Simulation summary

Calculations on barium titanium hafnium oxide (BaTi₂HfO₆) in R32 (on the lattice of BaSc2HfO6) with DFT (PBEsol) yield a net magnetization of 0.17 Bohr magnetons per atom.
Calculations on cesium chromium oxide (Cs₂Cr₆O₁₃) in C2/m with DFT (r2SCAN) yield a net magnetization of 0.57 Bohr magnetons per atom.
Calculations on Ce₂SbO₂ in I4/mmm (on the lattice of Ce2BiO2) with SCAN yield a net magnetization of 0.29 Bohr magnetons per atom.
Calculations on L11 NiCu (-2% biaxial strain in the (0001) plane) with WC (remark: doubtful) yield a net magnetization of 0.00 Bohr magnetons per atom.
With PBE+rVV10L, we obtain for cubic Mo₄GaSe₈ a net magnetization of 0.08 Bohr magnetons per atom.
Calculations on barium tin ruthenium oxide (Ba₂SnRuO₆) in P4/mmm with DFT (r2SCAN) yield a net magnetization of 0.22 Bohr magnetons per atom.
Calculations on Fe₃CoPdNi intermetallic in P4mm with DFT (PBE) yield a net magnetization of 1.81 Bohr magnetons per atom.
With DFT (r2SCAN), we obtain for rubidium potassium nickel fluoride (RbK₂NiF₆) in I4/m a net magnetization of 0.10 Bohr magnetons per atom.
Calculations on Mn₂OTe in P3m1 with RPBE yield a net magnetization of 2.20 Bohr magnetons per atom.
Experiment gives unstrained FeCl2 (R-3m) a saturation moment per atom of 1.467 μB (single crystal, in a saturating field, 4.2 K, saturation magnetisation above the metamagnetic transition). With rev-vdW-DF2, we obtain for FeCl2 in R-3m (-0.75% biaxial strain in the (0001) plane) a net magnetization of 1.33 Bohr magnetons per atom.
In experiments on unstrained Fe0.5Ni0.5 (alloy, Fm-3m), the saturation moment per atom is 1.56 μB (single crystal, 300 K, disordered, volume magnetization). Calculations on NiFe intermetallic in C2/m (-0.8% uniaxial strain along [001]) with DFT (PBE) yield a net magnetization of 1.63 Bohr magnetons per atom.
Calculations on iron platinum germanide (Fe₉Pt₂Ge) in Cmmm (-0.5% uniaxial strain along [100]) with DFT (PBE) yield a net magnetization of 1.92 Bohr magnetons per atom.